First-principles data

Crystal  Space group  Functional  Result  measured
intermetallic HfCrCo  Imma  r2SCAN  maximum local spin magnetic moment μ_spin within a sphere 2.24 μ_B; splitting between spin-up and spin-down bands averaged over the top 1 eV of filled states 0.150 eV; average spin splitting in the lowest 1 eV of unoccupied states 0.17 eV; largest transport spin polarization 15 %; energy change from the most favourable altermagnetic order to the most favourable competing order 52 meV per magnetic atom  -
Zn2FeSbO6  R3  r2SCAN+U  maximum local spin magnetic moment μ_spin within a sphere 4.00 μ_B  -
La2Mn12P7  P-6  r2SCAN  maximum local spin magnetic moment μ_spin within a sphere 3.84 μ_B  -
LaCo8P5 (lanthanum cobalt phosphide)  Pmmn  r2SCAN  maximum local spin magnetic moment μ_spin within a sphere 1.34 μ_B; energy change from the most favourable altermagnetic order to the most favourable competing order -7.7 meV per magnetic atom  -
NaUGeO5  C2/c  r2SCAN+U  maximum local spin magnetic moment μ_spin within a sphere 0.90 μ_B; splitting between spin-up and spin-down bands averaged over the top 1 eV of filled states 0.000 eV; average spin splitting in the lowest 1 eV of unoccupied states 0.028 eV; energy change from the most favourable altermagnetic order to the most favourable competing order -0.2 meV per magnetic atom  -
AgCuBr4  C2/c  r2SCAN+U+rVV10  maximum local spin magnetic moment μ_spin within a sphere 0.47 μ_B  -
NaMnAs (sodium manganese arsenide)  P4/nmm  r2SCAN  maximum local spin magnetic moment μ_spin within a sphere 3.96 μ_B  ordered moment 4.01 μB (powder, for Mn, 14 K, neutron diffraction)
AgGeTeO6  C2/c  r2SCAN  maximum local spin magnetic moment μ_spin within a sphere 0.48 μ_B; energy change from the most favourable altermagnetic order to the most favourable competing order -5.8 meV per magnetic atom  -